First-principles data

## Ca2VN3 (calcium vanadium nitride) (C2/c)
hybrid DFT (HSE06) results
remark: without LO-TO splitting
highest zone-center phonon frequency: 811 cm-1

## Mn3HgS2Se2 (R3m)
SevenNet-0 (machine-learned potential) results
remark: not the ground state
lowest optical phonon at the zone centre (negative if imaginary): 25.53 cm⁻¹

## intermetallic CoAu3 (P4/mmm)
DFT (r2SCAN) results
remark: not the ground state
lowest optical phonon at the zone centre (negative if imaginary): 54.69 cm⁻¹

## ScIn3GaN5 (scandium indium gallium nitride) (R3m), (0001) biaxial strain, ε∥ = -2.25%, ε⊥ = 0
DFT-PBEsol results
calculated band gap: 0.55 eV

## intermetallic TaNbCo4Al6 (I4/mmm), -0.5% (100) biaxial strain
optB88-vdW results
density of states within about 0.4 eV of the Fermi level: 0.517 states/eV per atom

## cubic antiperovskite Sr3PbO, -2% (110) biaxial strain
PET-OMAD-S (machine-learned potential) results
energy relative to the unstrained cell: 7.351 meV/atom
mean in-plane stress, positive in tension: -2.282 GPa

## nickel disulfide (NiS2) (Pnnm)
DFT-PBEsol results
remark: without LO-TO splitting
highest zone-center phonon frequency: 415 cm-1
experimental value: NiS2 (Pa-3): highest zone-centre phonon 490 cm⁻¹ (Raman)

## intermetallic ZrVW (P4/nmm), keeping the TiVW lattice
DFT (r2SCAN) results
phonon-limited resistivity at 300 K: 35.4 μΩ cm

## intermetallic TaNbRu3 (Cmcm)
DFT-PBEsol results
density of states within about 0.2 eV of the Fermi level: 0.693 states/eV per atom

## CaPd2Ag4 (I4/mmm)
DFT (r2SCAN) results
remark: without LO-TO splitting
highest zone-center phonon frequency: 217 cm-1

## intermetallic HfIrSn (F-43m)
PET-OMat-S (machine-learned potential) results
remark: without LO-TO splitting
highest zone-center phonon frequency: 143 cm-1

## Gd3CuAg2O6 (gadolinium copper silver oxide) (C2/m)
hybrid DFT (HSE06) results
net magnetic moment: 1.75 μB/atom

## intermetallic Cr2Sn (I4/mmm)
DFT (LDA) results
formation energy: 0.32 eV/atom

## LaScTa2O8 (lanthanum scandium tantalum oxide) (C2)
PBE0-1/3 results
calculated smallest direct gap: 7.096 eV

## intermetallic YHfZr2 (Cmmm)
DFT (r2SCAN) results
density of states within about 0.2 eV of the Fermi level: 1.476 states/eV per atom
mean Fermi velocity: 3.623 10⁵ m/s
Drude plasma energy (mean over directions): 5.013 eV
resistivity times mean free path, ρλ (mean over directions): 8.133 10⁻¹⁶ Ω m²

## Cd4ZnSe5 (cadmium zinc selenide) (I-4m2)
DFT-PBEsol results
remark: doubtful
mean electronic relative permittivity: 8.069
long-wavelength refractive index (mean over directions): 2.841

## In4NPAs2 (R3m), +1% [1-100] uniaxial strain
hybrid DFT (HSE06) results
calculated band gap: 0.00 eV

## Mg3BN3 (P4/mmm), at 15 GPa
DFT (r2SCAN) results
volume: 9.6 Å³/atom
experimental value: Mg3BN3 (P63/mmc) at ambient pressure: volume 12.46 Å³/atom (diffraction)

## chalcopyrite MgSnSb2
B1WC results
calculated smallest direct gap: 0.982 eV

## KSr2Nb3O10 (P4/mmm)
DFT (r2SCAN) results
calculated band gap: 2.00 eV

## aluminum nitride (AlN) (Fm-3m), +2.4% (001) biaxial strain
DFT (r2SCAN) results
remark: without LO-TO splitting
highest zone-center phonon frequency: 559 cm-1
experimental value: AlN (F-43m): highest zone-centre phonon 646 cm⁻¹ (film, infrared spectroscopic ellipsometry)

## Cu2ZnGeTe4 (I-42m), +0.75% uniaxial strain along [100]
hybrid DFT (HSE06) results
calculated smallest direct gap: 0.559 eV
energy relative to the unstrained cell: 0.190 meV/atom
uniaxial stress, positive in tension: 0.363 GPa

## SrCuSb (P63/mmc)
DFT (r2SCAN) results
volume: 26.1 Å³/atom

## In4Al3P6Bi (Cm)
DFT (LDA) results
calculated smallest direct gap: 0.594 eV